Formula & Space group & System & measured & Method & Remark & Result \\
\hline
TiPt3 & - & (111) film, about 9 Å thick, with In for the outermost Pt & - & DFT-PBEsol & doubtful & density of states N(E) averaged over approximately E$_{F}$ ± 0.2 eV 0.452 states/eV per atom \\
Zn$_{2}$PbGeO$_{4}$ & - & nanosheet & - & AM05 & doubtful & ionization potential (IP) 3.9 eV \\
(11$\bar{2}$0) In$_{2}$Ga$_{3}$As$_{4}$Sb surface & R3m & 8.4 Å film & - & DFT-PBEsol & - & ionization potential (IP) 4.9 eV \\
InAlP$_{2}$ & P3m1 & - & Al0.5In0.5P (alloy, F-43m): smallest direct gap = 2.69 eV (film, 5 K) & DFT-PBEsol & - & computed maximum gap around the Fermi energy 0.991 eV; computed E$_{gap}$ (HOMO-LUMO) 0.991 eV \\
MoTe2 & P21/m & - & MoTe2 (P63/mmc): volume = 24.96 Å³/atom (diffraction) & PBE+D3(BJ) & - & volume 24 Å³ per atom \\
Pd$_{3}$In$_{2}$PCl & R3m & neutral In antisite on the Cl site, 28-atom cell & - & DFT-PBE & - & density of states N(E) averaged over approximately E$_{F}$ ± 0.4 eV 0.392 states/eV per atom \\
HfZrS$_{4}$ & C2/m & - & - & PET-OMAD-S+D3(BJ) (machine-learned potential) & - & volume 20 Å³ per atom \\
cupric oxide (CuO) & - & (101)-oriented film, about 8 Å thick, with Se for the outermost O & - & AM05 & doubtful: the cells may be in different spin or electronic states, so their differences needn't come from the stated change & magnetic moment per atom 0.0 μ_B/atom \\
(100) MnP-type nickel monosilicide surface & Pnma & 7.7 Å film & - & PBE+D2 & doubtful: it includes the strain energy of another functional's geometry & specific surface energy 2.7 J/m^2 \\
SnSiC2 & P3m1 & - & - & DFT-HSE06 & - & computed maximum gap around the Fermi energy 1.863 eV; computed E$_{gap}$ (HOMO-LUMO) 1.863 eV \\
(11$\bar{2}$0) CoAg surface & R$\bar{3}$m & 4.0 Å film & - & DFT-PBE & - & E$_{vac}$ − E$_{F}$ 4.1 eV \\
CaLa$_{5}$ & C2/m & - & - & DFT-PBEsol & - & density of states N(E) averaged over approximately E$_{F}$ ± 0.2 eV 1.520 states/eV per atom \\
InGa$_{3}$Se$_{4}$ & Pm & - & - & PBE+D3(BJ) & - & volume 26 Å³ per atom \\
(11$\bar{2}$0) MnCo surface & P$\bar{6}$m2 & 7.3 Å film & - & DFT-r2SCAN & doubtful & E$_{vac}$ − E$_{F}$ 4.0 eV \\
K$_{4}$ICl$_{3}$ & Pm$\bar{3}$m & neutral O interstitial, 32-atom cell & - & DFT-r2SCAN & - & computed maximum gap around the Fermi energy 3.026 eV; computed E$_{gap}$ (HOMO-LUMO) 3.026 eV \\
Pb$_{2}$SnS$_{2}$Te & P3m1 & neutral interstitial S, 24-atom cell & - & DFT-PBE & - & computed maximum gap around the Fermi energy 0.264 eV; computed E$_{gap}$ (HOMO-LUMO) 0.264 eV \\
TiZnGa2 & P4/mmm & Ag substituting for Zn, 1 in 8 & - & DFT-PBE & - & density of states N(E) averaged over approximately E$_{F}$ ± 0.4 eV 0.339 states/eV per atom \\
Zr3NbC4 & R-3m & Hf substituting for Zr (site 1 of 2), 1 in 12 & - & DFT-PBEsol & - & energy of substitution -0.1 eV \\
Hf2SnGeO8 & Immm & - & - & DFT (LDA) & - & volume 11 Å³ per atom \\
Ga2Al2N3P & P3m1 & - & - & DFT-PBEsol & - & lattice parameter a 3.288 angstrom; lattice parameter c 10.96 angstrom \\
Zr$_{2}$W$_{3}$Ti$_{3}$Si$_{8}$ & Pmm2 & - & - & WC & - & density of states N(E) averaged over approximately E$_{F}$ ± 0.4 eV 0.565 states/eV per atom \\
AuCuO & Cmme & Hg replacing Cu, 1 in 8 & - & DFT-PBEsol & doubtful & lattice parameter a 6.683 angstrom; average nearest-neighbor distance at the 2-coordinate dopant site 2.380 angstrom; change in cell volume per atom 2.300 % \\
Au$_{2}$In$_{4}$AgSn$_{3}$ & Amm2 & - & - & DFT-PBEsol & - & ρ 9.611 g/cm^3; nearest-neighbor distance averaged over all atoms 3.034 angstrom; lattice parameter a 4.613 angstrom; b 4.588 angstrom; lattice parameter c 21.50 angstrom; average distance between Sn and its 12 nearest neighbours 3.201 angstrom \\
rock-salt TiN & Fm-3m & (001) surface, 4.2 Å film & - & DFT-PBEsol & doubtful: it includes the strain energy of another functional's geometry & specific surface energy 1.7 J/m^2 \\
ScTa$_{2}$NbRe$_{2}$ & Cm & - & - & RPBE & doubtful: it includes the strain energy of another functional's geometry & formation energy referenced to the Cm phases of ScNb$_{3}$Re$_{2}$ and ScTa$_{3}$Re$_{2}$ 6.446 meV per atom \\
SnSiGe$_{4}$N$_{8}$ & C2/m & - & - & DFT (LDA) & - & hole eff. mass (directional harmonic avg.) 0.798 mₑ; formation energy referenced to the Imma phases of SnGe$_{2}$N$_{4}$ and SiGe$_{2}$N$_{4}$ 30.60 meV per atom \\
HfPN$_{3}$ & Amm2 & - & - & mBJ & - & computed maximum gap around the Fermi energy 2.062 eV; computed E$_{gap}$ (HOMO-LUMO) 2.062 eV \\
sodium hydroxide (NaOH) & Pbcm & neutral interstitial H, 24-atom cell, from the pure elements & - & DFT-PBEsol & - & ΔE$_{f}$ 2.3 eV \\
Si$_{4}$Ge$_{3}$C & P$\bar{4}$3m & - & - & GFN1-xTB (tight binding) & - & volume 19 Å³ per atom \\
HfZrGe$_{2}$O$_{8}$ & I$\bar{4}$ & neutral Ge vacancy defect (site 2 of 2), 24-atom cell & - & DFT-PBE & - & total spin magnetic moment of the cell 3.999 Bohr magnetons; maximum site-projected spin moment 0.589 Bohr magnetons \\
Li$_{2}$MnFeV$_{2}$O$_{8}$ & C2/m & - & - & DFT-PBEsol & - & ΔH$_{f}$ -2.1 eV atom⁻¹ \\
Ge$_{2}$N$_{2}$O & Cm & neutral N vacancy defect, 30-atom cell & - & PW91 & - & computed maximum gap around the Fermi energy 1.165 eV; computed E$_{gap}$ (HOMO-LUMO) 0.185 eV \\